First-principles data

CuHgSi3P5 (C2, monoclinic) by DD-r2SCANH with spin-orbit coupling => offset of the lowest direct gap above the band gap computed with DD-r²SCANH 0.08 eV
Li2MnHfO4 (P4122) by r2SCAN+U => volume 10.3 Å^3/atom
tetragonal double perovskite Sr2CaWO6 by r2SCANh => theoretical smallest direct gap 4.42 eV, density 5.98 g/cc, energy relative to the most stable decomposition products 17 meV/atom; vs measured: Sr2CaWO6 (P21/c): band gap 3.6 eV (powder, diffuse reflectance)
MgMnTeO6 (P312, trigonal) by r2SCAN+U => B0 135 GPa